DFT (r2SCAN) run on RuAl [I41/amd] finished: formation energy from the elements = -0.4 eV per atom; vs lab value: RuAl (Pm-3m): formation enthalpy -0.6431 eV/atom (powder, direct synthesis calorimetry)
WC run on orthorhombic Cd2Zn2S3Se [#35] finished: formation energy from the elements = -0.7 eV per atom
WC run on orthorhombic Cs2MgCdAsP [#24] (remark: doubtful: it includes the strain energy of another functional's geometry) finished: formation energy from the elements = -0.7 eV per atom
DFT (r2SCAN) run on AgHBrI [Pm] finished: formation energy from the elements = -0.3 eV per atom
PET-MAD-S 1.6 (machine-learned potential) run on tetragonal YTiSb [#129] finished: formation energy from the elements = -0.9 eV per atom
r2SCAN+SOC run on tetragonal Sc4IrZn3 [#123] finished: formation energy from the elements = -0.6 eV per atom
DFT (r2SCAN) run on cubic ScRuRhGa [#216] finished: formation energy from the elements = -0.8 eV per atom
hybrid DFT (HSE06) run on rhombohedral Sn5SSe2Te2 [#160] finished: formation energy from the elements = -0.3 eV per atom
DFT (r2SCAN) run on Pd2InAl [P4/mmm] finished: formation energy from the elements = -0.7 eV per atom
vdW-DF-cx run on Sr2RuGa [R3m] finished: formation energy from the elements = -0.2 eV per atom
TM run on rhombohedral Mg3Hf2 [#166] finished: formation energy from the elements = 0.0 eV per atom
optB88-vdW run on hexagonal ZrPtGa [#194] finished: formation energy from the elements = -0.9 eV per atom
vdW-DF2 run on rhombohedral ScAuSe2 [#166] finished: formation energy from the elements = -1.1 eV per atom
BEEF-vdW run on tetragonal Hf2PdCu2 [#139] finished: formation energy from the elements = -0.3 eV per atom
DFT (PBEsol) run on rhombohedral Ta2GaC [#166] finished: formation energy from the elements = -0.5 eV per atom
DFT (r2SCAN) run on orthorhombic MgCdPtO4 [#74] finished: formation energy from the elements = -1.5 eV per atom